Simulation summary

TaCu₃TeSe₂S [Cm, #8] / hybrid DFT (HSE06) / calculated band gap: 2.1 eV
CdGa4As4S [R3m] / HSE06+D3 / calculated band gap: 1.5 eV
ordered Cd₀.₂₅Zn₀.₇₅S [Pmn2₁, #31] / r2SCANh / calculated band gap: 3.0 eV [measured: Cd0.25Zn0.75S (alloy, P63mc): band gap = 3.2 eV (film, optical absorption)]
CuZr₂Ge₄ [Cmcm, #63] / r2SCAN+rVV10 / calculated band gap: 0.0 eV
AuSm₃O₆ [P1̄, #2] / hybrid DFT (HSE06) (remark: 4f levels left out) / calculated band gap: 3.5 eV
monoclinic Cu₂SiS₃ [Cc, #9] / hybrid DFT (HSE06) / calculated band gap: 2.5 eV [measured: band gap = 2.56 eV (powder)]
Ga₄Mn [Im3̄m, #229] / DFT (r2SCAN) / calculated band gap: 0.0 eV [measured: band gap = 0 eV (a metal, no gap)]
Al₂MgGeN₄ [Pmn2₁, #31] / G0W0 with spin-orbit coupling / calculated band gap: 5.5 eV
MgCs₄I₆ [Im3̄m, #229] / r2SCAN+rVV10 / calculated band gap: 3.9 eV
ZnTi₂B₂ [P6̄m2, #187] / DFT (r2SCAN) / calculated band gap: 0.0 eV
MgLa₂Sb₄ [P4̄m2, #115], ISPIN = 1 / vdW-DF-cx / calculated band gap: 0.0 eV
Al₂Co₃B₂ [P2/m, #10] / DFT (r2SCAN) / calculated band gap: 0.0 eV